Calculated properties

Formula & Symmetry & Theory & Result & lab value \\
\hline
YPo & Fm3̄m & r2SCAN meta-GGA & volume 32 Å³ per atom & volume 30.53 Å³/atom (diffraction) \\
BaO (barium oxide) & P6₃/mmc & the relaxation of a second structure type (r2SCAN+rVV10) & computed functional's gap in the rock-salt form 2.27 eV & - \\
CaFeO(AsO4) & P212121 & HSE06 hybrid DFT & computed band gap 3.4 eV & - \\
BaNi₁₂Si₆ & R3̄m & r2SCAN meta-GGA & shear modulus 48.7 GPa; Young's modulus 128 GPa & - \\